Computed values

## orthorhombic Au3Ho [Pmmn]
revTPSS results
energy of formation: -0.70 eV/atom

## tetragonal CuGd2O4 [I4/mmm]
revPBE results
spin moment of Gd: 6.79 μB
spin moment of Cu: 0.00 μB

## hexagonal H9K2Re [P-62m]
PBE0 results
lattice constant a: 9.549 Å
lattice constant c: 5.576 Å
experiment: a = 9.61, c = 5.51 Å (single crystal, X-ray diffraction)

## orthorhombic InO4V [Cmcm]
r2SCAN+rVV10 results
lattice constant a: 5.743 Å
lattice constant b: 8.435 Å
lattice constant c: 6.609 Å
experiment: a = 5.758, b = 8.53, c = 6.587 Å (powder X-ray diffraction, on the paper's own axes)